First-principles data

Compound, Space group, Theory, Result, observed
Mn2CoH7, C2, DFT (r2SCAN), theoretical density 3.71 g/cm^3; energy relative to competing phases 33 meV/atom; cohesion energy 2.80 eV/atom, -
GdAg₄In, F-43m, DFT (r2SCAN), maximum local moment m_max 7.13 Bohr magnetons; magnetic polarization J 0.00 T; magnitude of the spin polarization at the Fermi level 0.0 %; ferromagnetic stabilization energy relative to the lowest competing magnetic order -10 meV per magnetic atom, -
Ca3Fe2O6, I4/mmm, DFT (r2SCAN), volume 12.3 Å³ per atom, -
beta-manganese pyrovanadate, C2/m, DFT (r2SCAN), calculated energy gap 0.97 eV, "band gap = 1.75 eV (beta, monoclinic thortveitite-like, powder, UV-vis diffuse reflectance)"
TlAg₅S₄, Cmc2₁, DFT (PBE), volume 21.8 Å³ per atom, -
CaYMn₂O₆, Pmn2₁, DFT (r2SCAN), maximum local moment m_max 2.98 Bohr magnetons; magnetic polarization J 0.76 T; magnitude of the spin polarization at the Fermi level 100 %; ferromagnetic stabilization energy relative to the lowest competing magnetic order 22 meV per magnetic atom, -
KCuThSe3, Cmcm, DFT (PBE), theoretical density 5.53 g/cm^3; cohesion energy 4.44 eV/atom, -
K₅HCl₄, I4/m, r²SCAN+rVV10, calculated energy gap 4.59 eV, -